[r2SCAN] Mn3Ni3Sn2 (space group Pm), +1.2% axial strain in the [100] direction: magnetic moment = 0.60 μB per atom; vs expt.: unstrained Ni1.5Mn1.5Sn (alloy, Fm-3m): saturation moment per atom 1 μB (3 K, SQUID M(H) extrapolated from 7 T to zero field)
[HSE06@PBE] AlBNP (space group P-6m2): theoretical smallest direct gap = 1.495 eV
[PET-OMat-S (machine-learned potential)] SnSi5Ge6 (space group P3m1): formation energy = 0.07 eV per atom
[PET-OMAD-S (machine-learned potential)] Ge5Si3 (space group P3m1), +0.5% uniaxial strain along [11-20]: volume = 21.6 Å³ per atom